Calculated properties

According to GGA-PBEsol, SrWO₄ (strontium tungsten oxide) in P2/c, monoclinic has a lowest optical phonon frequency at Γ (imaginary shown as negative) of 64.54 cm-1, a lattice thermal conductivity at 300 K, averaged over x, y and z of 1.686 W/m-K and an orientation-averaged phonon thermal conductivity at 300 K for isotopically pure material of 1.689 W/m-K. In experiments on SrWO4 (I41/a), the thermal conductivity is 3 W/(m K) (single crystal, 298 K).

At the BEEF-vdW level, TaWGeSi₃ in P4mm, tetragonal shows a volume of 14.6 Å³ per atom.

At the HISS level, MgIrGa in I4mm, tetragonal shows a near-Fermi-level density of states (DOS, window half-width ≈ 0.2 eV) of 0.147 states/eV per atom.

At the N12 level, CaIr₂SiGe in I4mm, tetragonal shows a volume of 16.8 Å³ per atom.

At the r²SCAN level, Pb₄MgSe₅ in R-3m, rhombohedral shows a mass density of 7.488 g/cm^3, a mean nearest-neighbour distance of 2.999 Å, a lattice constant a of 4.260 Å, a c-axis lattice parameter of 52.83 Å and a ⟨dNN⟩ (Pb site, 6-fold coordination) of 3.073 Å.

At the HISS level, Pd₂InHf in P4/mmm, tetragonal (fixed Pd₂InAl cell) shows a near-Fermi-level density of states (DOS, window half-width ≈ 0.2 eV) of 0.391 states/eV per atom and a ⟨vF⟩ of 6.666 10⁵ m/s.

According to r²SCAN, Sr₂LuSbO₆ in C2/m, monoclinic has a mass density of 6.859 g/cm^3, a mean nearest-neighbour distance of 2.112 Å, a lattice constant a of 9.984 Å, a lattice parameter b of 5.789 Å, a c-axis lattice parameter of 5.825 Å and a conventional unit cell angle β of 125.2 degrees. Measurements on Sr2LuSbO6 (cubic, Fm-3m) find a density of 6.9 g/cm³.

At the r²SCAN level, NbNiPt in C2/c, monoclinic ((001) plane strained biaxially by +4.5%) shows a volume of 15.2 Å³ per atom.

At the GGA-PBEsol level, InGa₂P₃ in Pmm2, orthorhombic (remark: without LO-TO splitting) shows a maximum zone-center phonon frequency (no LO-TO splitting) of 372 cm-1.

According to MS2, Rb₂LiAlF₆ in P-3m1, trigonal (remark: doubtful: it includes the strain energy of another functional's geometry) has an E_form of -3.21 eV/atom.

At the r2SCAN+SOC level, Th3P4-type trizirconium tetranitride ((001) plane strained biaxially by +2%) shows a volume of 11.4 Å³ per atom. Experiment gives unstrained Zr3N4 (I-43d) a volume of 10.94 Å³/atom (diffraction).

At the rev-vdW-DF2 level, AgCN (silver(I) cyanide) in P6mm, hexagonal (remark: without LO-TO splitting) shows a maximum zone-center phonon frequency (no LO-TO splitting) of 2244 cm-1. Experimentally, AgCN (R3m) has a highest zone-centre phonon of 2164 cm⁻¹ (powder, infrared spectroscopy).

According to r²SCAN, La₄BiAsSb₂ in P2/m, monoclinic has an E_form of -1.53 eV/atom.

According to GGA-PBEsol, ordered Hf₀.₅Ti₀.₅Nb₃ in Cmmm, orthorhombic has a volume of 17.8 Å³ per atom.

According to PBEsol+D3, BaSrGa₄O₈ in P-31m, trigonal (remark: doubtful: it includes the strain energy of another functional's geometry) has an E_form of -2.35 eV/atom.

According to Hartree-Fock+SOC, Ti3N4 in Pnma (remark: doubtful: the cell isn't fully relaxed) has a volume of 10.2 Å³ per atom.

At the DFT-LDA level, stannite Cu2HgSiTe4 in I-42m (+1.6% uniaxial strain along [100]) shows a volume of 27.1 Å³ per atom.

According to r²SCAN, LuCu₄In in F-43m, cubic ((001) plane strained biaxially by +3.6%) (remark: without LO-TO splitting) has a maximum zone-center phonon frequency (no LO-TO splitting) of 258 cm-1.

According to PET-OMAD-S (machine-learned potential), Y₂IrIn in P4/mmm, tetragonal has a G_Hill of 30.65 GPa, an aggregate Young's modulus Y (VRH) of 81.29 GPa, an elastic stiffness c11 of 107.6 GPa, an elastic stiffness c12 of 56.66 GPa, an elastic stiffness c13 of 69.56 GPa and an elastic stiffness c33 of 95.65 GPa.

At the DD-r2SCANH level, Zn₂Cd₂SSe₂Te in Cm, monoclinic shows a theoretical band gap of 1.75 eV.

According to PET-OMat-S (machine-learned potential), AlSb in F-43m has a volume of 30.2 Å³ per atom. In the lab, it shows a volume of 28.86 Å³/atom (diffraction).

According to HSE, BaCa2FeO5 in Immm has a theoretical band gap of 0.00 eV.

At the GGA-PBEsol level, Ga₂AlN₃ in P-3m1, trigonal shows an elastic stiffness c33 of 564.4 GPa, an elastic stiffness c44 of 142.6 GPa, a Hill-averaged Poisson ratio of 0.217, a longitudinal sound speed in the polycrystalline material of 8.572 km s⁻¹, a polycrystalline shear wave velocity of 5.154 km s⁻¹ and a θD from elastic constants of 814.7 K.

According to PET-OMAD-S (machine-learned potential), HfSTe in P6₃mc, hexagonal (remark: doubtful: it includes the strain energy of another functional's geometry) has an E_form of -1.19 eV/atom.